crystal; symmetry; system; measured; functional; remark; result
AuCu2Sn; No. 38; -; -; GGA-PBE; -; "a-axis length 4.354 Å; lattice parameter b 5.946 Å; c lattice constant 10.24 Å; crystallographic density Dx 11.10 g/cc; avg. NN distance rNN 2.714 Å; d_min(Sn–first shell) 2.775 Å"
ordered Hf0.25Ti0.75O2; No. 65; -3% biaxial strain in the (100) plane; -; r²SCAN; -; "a-axis length 6.639 Å; lattice parameter b 6.404 Å; c lattice constant 5.879 Å; crystallographic density Dx 5.980 g/cc; avg. NN distance rNN 1.933 Å; d_min(Ti–first shell) 1.917 Å"
InAl3AsSb3; Cm; -; -; r²SCAN; -; "a-axis length 14.38 Å; lattice parameter b 4.346 Å; c lattice constant 7.536 Å; crystallographic density Dx 4.552 g/cc; avg. NN distance rNN 2.600 Å; conventional unit-cell parameter β 100.0 deg"
TiV2RuO6; R3; -; -; r²SCAN; -; "a-axis length 5.011 Å; c lattice constant 14.14 Å; crystallographic density Dx 5.619 g/cc; avg. NN distance rNN 1.973 Å"
Hf3V2N5; R-3m; -; -; GGA-PBE; -; "a-axis length 3.145 Å; c lattice constant 37.10 Å; crystallographic density Dx 11.09 g/cc; avg. NN distance rNN 2.180 Å; d_min(V–first shell) 2.072 Å; first-shell V bond distance (max.) 2.208 Å"
Ir2Co2P; Ccc2; -; -; GGA-PBE; -; "a-axis length 6.762 Å; lattice parameter b 7.016 Å; c lattice constant 5.450 Å"
wurtzite indium nitride; -; -; a = 3.544 Å, density 6810 kg/m³ (wurtzite, 300 K); GGA-PBEsol; -; "a-axis length 3.539 Å; c lattice constant 5.716 Å; crystallographic density Dx 6.902 g/cc; avg. NN distance rNN 2.157 Å"
HfTiNbN3; No. 107; -; -; GGA-PBEsol; -; "a-axis length 3.094 Å; c lattice constant 13.15 Å; crystallographic density Dx 9.532 g/cc; avg. NN distance rNN 2.124 Å"
2H-WSe2; P63/mmc; -1.6% biaxial strain in the (0001) plane; "unstrained WSe2 (2H, P63/mmc): a = 3.286 Å; unstrained WSe2 (hexagonal, P63/mmc): density 9 g/cm³"; PBE+D3(BJ); -; "a-axis length 3.228 Å; c lattice constant 12.87 Å; crystallographic density Dx 9.771 g/cc; avg. NN distance rNN 2.527 Å; d_min(W–first shell) 2.527 Å; first-shell W bond distance (max.) 2.527 Å"
Cr; Im-3m; -; a = 2.88 Å, density 7.19 g/cm³ (wrought metal); GGA-PBE; doubtful; "a-axis length 2.845 Å; crystallographic density Dx 7.500 g/cc; avg. NN distance rNN 2.464 Å"
SnGa4Se7; No. 7; +0.5% uniaxial strain along [001]; "SnGa4Se7 (Pc): a = 7.577, b = 6.666, c = 13.023 Å (293 K, X-ray diffraction, on the paper's own axes); unstrained SnGa4Se7 (monoclinic, Pc): density 5.009 g/cm³ (single crystal, X-ray density)"; r²SCAN; -; "a-axis length 7.646 Å; lattice parameter b 6.739 Å; c lattice constant 13.21 Å; crystallographic density Dx 4.838 g/cc; avg. NN distance rNN 2.429 Å; d_min(Sn–first shell) 2.775 Å"
Sr3VO5; I4/mcm; -; -; PBE+U; -; "a-axis length 6.977 Å; c lattice constant 11.48 Å"